Calculated properties

We ran r2SCAN+rVV10 on PtRb2Br5 (P4/mmm) and found that its density is 4.61 g/cm³, its energy above competing phases is 43 meV/atom and its cohesive energy is 3.11 eV/atom.

When TiCaN2 (I-42d) is calculated with r2SCAN+rVV10, the net moment is 0.00 μB per atom.

When WOCl3 (Immm) is calculated with r2SCAN+rVV10, the volume is 22.3 Å³ per atom.

When U4ON3 (R-3m) is calculated with DFT-r2SCAN, the net moment is 0.00 μB per atom.

When BaN2 (Pa-3) (treated as non-magnetic) is calculated with DFT-PBE, the volume is 20.3 Å³ per atom. Measurements on BaN2 (C2/c) find a volume of 18.37 Å³/atom (295 K, diffraction).

When Sn2In3Li3Si (Cc) is calculated with DFT-r2SCAN, the volume is 23.5 Å³ per atom.

We ran DFT-r2SCAN on V4Cu2O11 (C2/m) and found that its net moment is 0.00 μB per atom.

When MnCN2 (Pnnm) is calculated with PBE, unrelaxed, the mean altermagnetic splitting in PBE is 0.065 eV, the largest altermagnetic splitting in PBE is 0.28 eV and the largest site moment in PBE is 4.09 μB.